Simulation summary

formula & symmetry & case & theory & remark & result & measured \\
\hline
monoclinic ordered In0.25Ga0.5Al0.25P(010) surface & Cm & 3.9 Å slab & GGA-PBEsol & - & ionization energy 5.79 eV & - \\
rhombohedral FePt intermetallic & R-3m & (11-20) slab, 9.4 Å slab & GGA-PBEsol & - & mean distance to the nearest neighbour 2.569 Å; distance between the film's outermost nuclei 7.920 Å; shortest distance between two atoms 2.477 Å & - \\
beta-Si3N4(0001) surface & - & 7.3 Å slab & PET-MAD-S 1.6+D3(BJ) (machine-learned potential) & - & surface energy 3.24 J/m2 & Si3N4 (phase not stated): mean surface energy 1.8 J/m² (clean powder) \\
monoclinic ordered Ta0.5Nb0.5P & Pc & - & r2SCAN+rVV10 & doubtful: it includes the strain energy of another functional's geometry & energy of mixing from NbP and TaP in the I41md structure -2.104 meV/atom & - \\
cubic ordered Ba0.5Sr0.5Zr0.5Ti0.5O3 & F-43m & - & GGA-PBEsol & - & density 5.777 g/cm³; mean distance to the nearest neighbour 2.154 Å; lattice constant a 8.087 Å; mean distance from Ba to its 12 nearest neighbours 2.860 Å; mean distance from Sr to its 12 nearest neighbours 2.860 Å & - \\
rhombohedral ordered Cd0.25Zn0.75O & R3m & aluminum at the zinc position (site 2 of 3), 1 in every 12 substituted & PET-OMAD-S (machine-learned potential) & - & substitution energy -3.27 eV & - \\
orthorhombic ordered PbS0.2Se0.8(100) surface & Immm & 8.7 Å slab & rSCAN & doubtful: it includes the strain energy of another functional's geometry & surface energy 0.29 J/m2 & - \\
rhombohedral titanium tantalum carbide TiTaC2(11-20) surface & R-3m & 6.2 Å slab & GGA-PBEsol & - & surface energy 3.84 J/m2 & - \\
NaTlO2 & R-3m & neutral O vacancy, 28-atom cell & RPBE & - & theoretical widest gap near the Fermi level 0.601 eV; theoretical gap between filled and empty levels 0.601 eV & - \\
orthorhombic calcium zirconium sulfide CaZrS3(010) surface & Pnma & 3.7 Å slab & DFT-LDA & - & ionization energy 6.39 eV & - \\
CoTe2 & P-3m1 & sheet, 2 layers & DFT-LDA & - & work function 5.01 eV & - \\
trigonal ordered W0.5Mo0.5STe & P3m1 & phosphorus at the tellurium position (next to 3 W), 1 in every 8 substituted & r2SCAN+rVV10 & - & theoretical gap between filled and empty levels 0.000 eV & - \\
tetragonal potassium iron arsenide KFe2As2 & I4/mmm & - & CHGNet 0.3.0 (machine-learned potential) & - & volume 20.3 Å³/atom & - \\
rhombohedral scandium aluminum oxide ScAlO3 & R3c & - & GGA-PBEsol & - & shear modulus (Hill average) 103.1 GPa; Young's modulus (Hill average) 262.1 GPa; elastic constant C11 382.7 GPa; elastic constant C12 178.0 GPa & ScAlO3 (perovskite, Pnma): shear modulus 140 GPa (isotropic aggregate value) \\
tetragonal NiCuAl2 intermetallic & P4/mmm & (110) slab, 6.2 Å slab & GGA-PBE & - & surface energy 1.27 J/m2 & - \\
orthorhombic Ta2W intermetallic & Fmmm & (100) slab, 4.8 Å slab & GGA-PBE & - & density of states within about 0.2 eV of the Fermi level 0.840 states/eV per atom & - \\
monoclinic ordered W0.5Mo0.5Ge0.75Si1.25 & Pm & neutral molybdenum monovacancy (next to 5 Ge and 5 Si), vs. pure elements, 24 atoms/cell & PET-MAD-S 1.6 (machine-learned potential) & - & defect formation energy 3.31 eV & - \\
Ti2Pt2GeSi & R3m & (11-20) surface, 10.4 Å film & GGA-PBEsol & - & surface energy 2.23 J/m2 & - \\
ThAu & Cmcm & neutral Au-on-Th antisite, 24-atom cell & r2SCAN meta-GGA & - & mean outward shift of the defect site's first shell of neighbours 0.113 Å; largest shift of a host atom 0.346 Å & - \\
cubic BaSnO3 & - & strontium at the barium position, 1 in every 8 substituted & AM05 & doubtful & substitution energy 0.21 eV & - \\
monoclinic lanthanum yttrium lutetium oxide LaY2LuO6 & Pm & neutral yttrium monovacancy (4-fold site), vs. pure elements, 30 atoms/cell & r2SCAN+rVV10 & doubtful: it includes the strain energy of another functional's geometry & defect formation energy 13.03 eV & - \\
SnSiO4 & Cmmm & (010) surface, 6.5 Å film & HSE06@PBE & - & theoretical band gap 3.15 eV & - \\
NbVP2 & Imm2 & (010) surface, 9.9 Å film & GGA-PBE & - & mean distance to the nearest neighbour 2.421 Å; distance between the film's outermost nuclei 8.281 Å; shortest distance between two atoms 2.358 Å & - \\
triclinic SbAsTa2O8 & P1 & - & DFT-LDA & - & hole mass (harmonic mean over directions) 1.116 m_e & - \\
trigonal ordered CuIn0.75Ga0.25O2 & P-3m1 & neutral indium monovacancy (site 2 of 2), supercell size: 48 atoms & WC & - & theoretical gap between filled and empty levels 0.000 eV & - \\
orthorhombic niobium hafnium oxide Nb3HfO8 & Immm & fluorine at the oxygen position (site 3 of 5), 1 in every 16 substituted & GGA-PBEsol & - & density of states within about 0.4 eV of the Fermi level 0.309 states/eV per atom & - \\
Au & - & - & DFT-LDA & - & volume 16.6 Å³/atom & volume 16.96 Å³/atom (diffraction) \\
tetragonal beryllium cadmium tin phosphide BeCdSn2P4(100) surface & I-4 & 8.5 Å slab & HSE06@PBE & - & electron affinity 3.72 eV & - \\
monoclinic ordered MgHfZr0.5Ti0.5O5 & Cm & - & GGA-PBE & doubtful: it includes the strain energy of another functional's geometry & energy of mixing from MgHfTiO5 and MgHfZrO5 in the Amm2 structure 3.234 meV/atom & - \\
Nb4TaC4N & Amm2 & - & GGA-PBE & - & energy of formation -0.42 eV/atom & - \\
monoclinic ordered Cs2.5Rb0.5AuGe4 & Pm & - & MACE-MPA-0 (machine-learned potential) & - & transverse speed of sound in a polycrystal 1.177 km/s; elastic Debye temperature 117.3 K & - \\
trigonal ordered Mg0.5Cd0.5Te & P3m1 & - & HSE06@PBE & - & theoretical band gap 1.95 eV & - \\